Task: estimate the PET-OMat-S (machine-learned potential) result for Pb$_{3}$Si (P6$_{3}$mc, No. 186) (remark: without LO-TO splitting).
Answer: highest zone-center phonon frequency 264 cm-1

Task: estimate the GGA-PBE result for an isolated sheet of Bi$_{2}$GeTe$_{4}$.
Answer: mean electron effective mass 0.10 m_e

Q: What does MACE-MPA-0 (machine-learned potential) give for TaWMo3Cu (R3m)?
A: The volume is 15.8 Å³/atom.

Task: estimate the rev-vdW-DF2 result for PdSe2 (Pa-3).
Answer: density of states within about 0.4 eV of the Fermi level 0.603 states/eV per atom

Task: estimate the LDA result for Al$_{2}$NP (P$\bar{4}$m2, No. 115) (in the unit cell of Ga$_{2}$NP).
Answer: bulk modulus 107 GPa

Task: estimate the GGA-PBEsol result for LuN$_{3}$Y$_{2}$ (P$\bar{3}$m1, No. 164).
Answer: volume 13.8 Å³/atom

Q: What does GGA-PBEsol give for monoclinic LiO$_{2}$Y?
A: The lattice constant a is 6.154 Å, the lattice constant b is 6.091 Å, the lattice constant c is 6.250 Å, the density is 4.162 g/cm³, the mean distance to the nearest neighbour is 1.988 Å and the β of the conventional cell is 119.5 °.
As measured, LiO2Y (P21/c) has a = 6.116, b = 6.189, c = 6.197 Å (structure determination, on the paper's own axes). As measured, LiO2Y (phase not stated) has a density of 4.12 g/cm³.

Task: estimate the GGA-PBE result for a sheet of PdTa2S3Se3 (+4.8% uniaxial strain in its plane, at right angles to a shortest lattice vector).
Answer: transverse strain in the plane -0.682 %

Task: estimate the GGA-PBEsol result for AlCo$_{2}$Ti (P4/mmm, No. 123).
Answer: lowest optical phonon at the zone centre (negative if imaginary) 196.8 cm⁻¹

Task: estimate the rev-vdW-DF2 result for wurtzite silicon carbide (uniaxially strained by -0.75% along [11$\bar{2}$0]).
Answer: volume 10.4 Å³/atom
As measured, unstrained SiC (P63mc) has a volume of 10.34 Å³/atom (diffraction).

Q: What does GGA-PBE give for w-BN (P63mc) (+1.2% uniaxial strain along [1-100])?
A: The mean transverse strain is -0.109 %.

Q: What does HSE06@PBE give for B1 strontium selenide (at a pressure of 2 GPa)?
A: The calculated smallest direct gap is 3.712 eV.
In the lab, SrSe (NaCl structure, Fm-3m) at ambient pressure shows a smallest direct gap of 4.47 eV (2 K, at X).

Q: What does GGA-PBE give for NiAs-type RhBi (P63/mmc) (remark: doubtful: differences from other cells or methods may come from unequal k-meshes, smearings or other settings)?
A: The lowest optical phonon at the zone centre (negative if imaginary) is 94.33 cm⁻¹.

Task: estimate the LDA result for CaZn3S4 (P3m1).
Answer: hole mass (harmonic mean over directions) 0.613 m_e

Q: What does PBE+D3(BJ) give for ordered SnS$_{1.75}$Se$_{0.25}$ (Pm, No. 6) (uniaxially strained by +3% along [100])?
A: The calculated smallest direct gap is 0.971 eV.

Task: estimate the GGA-PBE result for an isolated sheet of InSe (indium monoselenide).
Answer: lattice constant a 4.069 Å, mean distance to the nearest neighbour 2.675 Å, height between the outermost atoms 5.375 Å, shortest distance from Se to its first shell of neighbours 2.675 Å and longest distance from Se to its first shell of neighbours 2.675 Å

Task: estimate the PBE+D3(BJ) result for Ga4Se3Te3 (P2/m).
Answer: mean distance from the Ga site to its 6 nearest neighbours 2.738 Å

Q: What does PET-MAD-S 1.6 (machine-learned potential) give for AlGa$_{2}$N$_{2}$Sb (I$\bar{4}$m2, No. 119)?
A: The formation energy is -0.44 eV/atom.

Q: What does PET-OMat-S (machine-learned potential) give for TaTiWC3 (I4mm)?
A: The formation energy is -0.49 eV/atom.

Task: estimate the r²SCAN result for MnO$_{8}$Rb$_{2}$V$_{2}$ (P4bm, No. 100).
Answer: largest spin moment on one atom 2.530 μB

Task: estimate the GGA-PBEsol result for AgCoCu$_{2}$ (Pmm2, No. 25) (uniaxially strained by +1.6% along [001]) (remark: doubtful).
Answer: uniaxial stress, positive in tension 2.034 GPa

Task: estimate the r²SCAN result for ordered Si$_{0.5}$Ge$_{0.5}$ (P$\bar{3}$m1, No. 164).
Answer: hole mass (harmonic mean over directions) 0.193 m_e

Task: estimate the GW (G0W0@PBEsol) result for ordered Sn$_{0.25}$Si$_{0.75}$O$_{2}$ (C2/m, No. 12).
Answer: calculated band gap 5.33 eV

Q: What does GGA-PBEsol give for ordered Sn$_{1.5}$GeSi$_{0.5}$N$_{4}$ (C2/m, No. 12) (uniaxially strained by -1% along [001])?
A: The longest distance from N to its first shell of neighbours is 2.127 Å and the mean transverse strain is 0.240 %.

Task: estimate the MACE-MPA-0 (machine-learned potential) result for HfPtS$_{2}$Se$_{2}$ (Imm2, No. 44).
Answer: bulk modulus 39 GPa

Q: What does LDA give for Cs4WSO6 (P3) (remark: doubtful)?
A: The mean electron effective mass is 5.52 m_e.

Task: estimate the GGA-PBEsol result for an isolated sheet of SbScSe$_{2}$Te (remark: without LO-TO splitting).
Answer: highest zone-center phonon frequency 255 cm-1

Task: estimate the rev-vdW-DF2 result for IMoSb (P$\bar{6}$m2, No. 187).
Answer: calculated band gap 0.00 eV

Task: estimate the PET-OMat-S (machine-learned potential) result for ordered PtGe$_{0.25}$Si$_{0.75}$ (P2$_{1}$, No. 4).
Answer: bulk modulus 154 GPa

Task: estimate the SevenNet-0 (machine-learned potential) result for KScZr2O6 (Amm2) (remark: without LO-TO splitting).
Answer: highest zone-center phonon frequency 772 cm-1

Task: estimate the PET-OMat-S (machine-learned potential) result for a sheet of WSe2 (+1% biaxial strain in its plane) (remark: without LO-TO splitting).
Answer: highest zone-center phonon frequency 297 cm-1

Task: estimate the GW (G0W0@LDA) result for AlN$_{3}$ScY (P3m1, No. 156) (uniaxially strained by +1.2% along [1$\bar{1}$00]).
Answer: calculated band gap 1.12 eV